{"formula": "S4SnTe", "sg": "No. 2", "case": "+0.5% biaxial strain in the (100) plane", "xc": "r2SCAN+D3(BJ)", "m_e* [m0]": 0.58}
{"formula": "La2Ni3Sb4Zn", "sg": "No. 115", "xc": "r2SCAN", "enthalpy of formation [eV atom⁻¹]": -0.69}
{"formula": "Br6TiZn", "sg": "No. 225", "xc": "PET-MAD-S 1.6 (machine-learned potential)", "enthalpy of formation [eV atom⁻¹]": -1.10}
{"formula": "Fe4CoIn2", "sg": "R-3m", "xc": "MACE-MPA-0 (machine-learned potential)", "remark": "without LO-TO splitting", "highest optical phonon frequency at Γ [cm⁻¹]": 227}
{"formula": "C15 Ni2Np", "xc": "PBEsol", "calculated band-gap energy [eV]": 0.00}
{"formula": "RbLiCuAs", "sg": "P21/m", "case": "+3% biaxial strain in the (001) plane, other dimensions held", "xc": "TASK", "remark": "doubtful", "directional harmonic mean hole mass ⟨1/m_h*⟩⁻¹ [m0]": 0.385}
{"formula": "MgLa2Co2", "sg": "Cmmm", "case": "-2.4% uniaxial strain along [001]", "xc": "PBEsol", "density of states within about 0.2 eV of the Fermi energy [states/eV per atom]": 1.264, "spin polarization P close to the Fermi level [%]": -31.62, "highest spin moment of any atom [Bohr magnetons]": 0.722, "strain energy [meV per atom]": 2.216, "σ_uniaxial (tensile > 0) [GPa]": -0.840}
{"formula": "Hf2NbSe2Te4", "sg": "P3m1", "case": "+4.5% biaxial strain in the (0001) plane", "xc": "rev-vdW-DF2", "mean atomic volume [A^3/atom]": 28.5}
{"formula": "V3MnO8", "sg": "Cm", "xc": "r2SCAN", "enthalpy of formation [eV atom⁻¹]": -2.48}
{"formula": "Ga3N6Sc2Y", "sg": "No. 8", "xc": "LDA", "m_e* [m0]": 0.43}
{"formula": "AlC2GeW4", "sg": "No. 187", "xc": "HSEsol", "mean atomic volume [A^3/atom]": 13.0}
{"formula": "Pt2S2Se4Ti", "sg": "No. 156", "case": "at 1.5 GPa", "xc": "MS-PBEl", "density of states within about 0.2 eV of the Fermi energy [states/eV per atom]": 0.227}
{"formula": "HfS3SeTi", "sg": "No. 8", "xc": "HSE06+D3", "shortest Ti–neighbor distance in the first coordination shell [angstrom]": 2.426, "maximum first-shell bond length around titanium [angstrom]": 2.564}
{"formula": "LaB6", "sg": "P4/mmm", "case": "on the lattice of PuB6", "xc": "HISS", "calculated band-gap energy [eV]": 0.00}
{"formula": "CNb2", "sg": "No. 164", "xc": "r2SCAN", "mean atomic volume [A^3/atom]": 14.1}
{"formula": "Bi4CsTe6", "sg": "No. 12", "case": "+1% biaxial strain in the (100) plane", "xc": "HSEsol", "m_e* [m0]": 0.26}
{"formula": "15R-SZn", "sg": "No. 160", "case": "+1.5% uniaxial strain along [0001]", "expt.": "unstrained SZn (15-layer polytype, R3m): volume 19.85 Å³/atom (diffraction)", "xc": "r2SCAN", "mean atomic volume [A^3/atom]": 19.7}
{"formula": "AgCu2BiSe4", "sg": "I-42m", "xc": "r2SCAN", "mean atomic volume [A^3/atom]": 24.9}
{"formula": "Ga2N5Sc3", "sg": "No. 12", "case": "+3% biaxial strain in the (010) plane", "xc": "PET-OMat-S (machine-learned potential)", "strain energy [meV per atom]": 20.46, "average in-plane stress (σ_xx + σ_yy)/2 (tensile > 0) [GPa]": 9.268}
{"formula": "Pb7STe6", "sg": "No. 12", "case": "+1% biaxial strain in the (001) plane", "xc": "PBEsol", "mean atomic volume [A^3/atom]": 32.5}
{"formula": "BaCuO4P", "sg": "No. 82", "xc": "HSE06", "remark": "doubtful: it relaxed to a cell whose proportions differ from the given one's by over 8%", "enthalpy of formation [eV atom⁻¹]": -2.32}
{"formula": "Ag2BaSbZn", "sg": "No. 44", "xc": "r2SCAN", "enthalpy of formation [eV atom⁻¹]": -0.39}
{"formula": "Ca2Al3Ga5", "sg": "Amm2", "case": "+2% biaxial strain in the (010) plane", "xc": "optPBE-vdW", "calculated band-gap energy [eV]": 0.00}
{"formula": "Al2NbTi3", "sg": "No. 123", "xc": "revTPSS", "calculated band-gap energy [eV]": 0.00}